First-principles data

Q: What does r2SCAN give for BeAg2I4 (I-42m)?
A: The a is 6.520 Å, the cell parameter along the c axis is 11.68 Å, the crystallographic density D_x is 4.899 g/cc, the avg. NN distance r_NN is 2.547 Å and the mean nearest-neighbour distance of I is 2.430 Å.

Task: estimate the SCAN result for Cs4Zn2SnSi (Amm2).
Answer: formation energy per atom -0.2 eV atom⁻¹

Task: estimate the PBEsol result for anticotunnite lithium sulphide (-1.5% biaxial strain in the (100) plane).
Answer: lowest zone-centre optic mode frequency (negative when imaginary) 101.0 cm⁻¹, one-third of the trace of the high-frequency dielectric tensor 4.596 and orientationally averaged refractive index in the long-wavelength limit 2.144

Q: What does LDA give for BaAsO3 (R3m)?
A: The m_e* is 0.48 mₑ.

Task: estimate the PBEsol result for Hf2CuPdAl2 (C2/m).
Answer: theoretical band gap E_g 0.0 eV

Q: What does r²SCAN+D3(BJ) give for Y4PdZn2Al (R-3m)?
A: The D(E) averaged from about 0.2 eV below to about 0.2 eV above E_F is 0.565 states/eV per atom.

Q: What does BEEF-vdW give for Mo2PtRh (P4/mmm)?
A: The formation energy per atom is -0.2 eV atom⁻¹.

Task: estimate the PBEsol result for Y2SiS (I4_1/amd).
Answer: elastic tensor component C33 201.2 GPa, elastic tensor component C44 33.77 GPa, Hill-averaged Poisson ratio 0.238, polycrystalline longitudinal sound velocity 5.853 km s⁻¹, shear sound speed (polycrystalline) 3.432 km s⁻¹ and Debye temperature Θ_D from the average sound velocity 402.8 K

Task: estimate the PBEsol result for Cs2Ac2SeS3 (Pm) (+1.6% uniaxial strain along [100]).
Answer: elastic strain energy 1.417 meV atom⁻¹ and uniaxial normal stress (compression negative) 0.827 GPa

Task: estimate the PBEsol result for TaS2F (Imma).
Answer: B_0 96 GPa

Task: estimate the r²SCAN+D3(BJ)-ATM result for BaCF (C2/m) (+2.4% biaxial strain in the (001) plane).
Answer: elastic strain energy 5.699 meV atom⁻¹ and average in-plane stress (tensile positive) 1.734 GPa

Task: estimate the LDA result for La2YScO6 (P-6m2).
Answer: volume 19 Å3/atom

Experiment gives CuInS2 (I-42d) a formation enthalpy of -221.7 kJ/mol, or -0.5744 eV/atom.
Task: estimate the RPA@r²SCAN result for CuAu-ordered copper indium sulfide.
Answer: formation energy per atom -0.7 eV atom⁻¹

Task: estimate the BEEF-vdW result for CsKAsH (P3m1).
Answer: elastic tensor component C11 18.01 GPa, elastic tensor component C12 9.84 GPa, elastic tensor component C13 3.04 GPa, elastic tensor component C33 8.98 GPa and elastic tensor component C44 1.33 GPa

Q: What does MEAM (force field) give for Pt7Ni2 (P-31m) (remark: without LO-TO splitting)?
A: The highest-frequency Γ mode without LO–TO splitting is 200 cm⁻¹.

Measurements on YMn2Ge2 (I4/mmm) find an ordered moment of 2.95 μB (for Mn).
Task: estimate the LDA result for YMn2Ge2 (I4/mmm).
Answer: D(E) averaged from about 0.4 eV below to about 0.4 eV above E_F 0.682 states/eV per atom, degree of spin polarisation around E_F -6.60 % and largest single-site spin moment (m_max) 1.821 Bohr magnetons

Task: estimate the r2SCAN result for Cd2SnZn2Te5 (Imm2).
Answer: theoretical minimum vertical band gap 1.444 eV

Q: What does HISS give for Pb2Zn3STe4 (R3m)?
A: The theoretical band gap E_g is 1.0 eV.

Q: What does rev-vdW-DF2 give for Si2I (R-3m) (remark: without LO-TO splitting)?
A: The highest-frequency Γ mode without LO–TO splitting is 486 cm⁻¹.

Q: What does PBEsol give for RbK3Zn2Se4 (Cm)?
A: The B_0 is 23 GPa.

Q: What does PBEsol give for ScCo3Al4 (Im-3m)?
A: The Hill-averaged Poisson ratio is 0.340.

Task: estimate the r²SCAN+D3(BJ) result for InGeS3 (P-31m).
Answer: lowest zone-centre optic mode frequency (negative when imaginary) 41.96 cm⁻¹, orientation-averaged phonon thermal conductivity at 300 K 4.725 W m-1 K-1, lattice thermal conductivity perpendicular to the c axis at 300 K 4.815 W m-1 K-1, lattice thermal conductivity κ_L along c at 300 K 4.546 W m-1 K-1 and orientation-averaged phonon thermal conductivity at 300 K for isotopically pure material 4.767 W m-1 K-1

Q: What does rSCAN give for Tl4SbBi3 (P-43m)?
A: The D(E) averaged from about 0.2 eV below to about 0.2 eV above E_F is 0.162 states/eV per atom.

Q: What does HSE06 give for ScGaN2 (R-3m) (at 5 GPa)?
A: The theoretical minimum vertical band gap is 4.244 eV.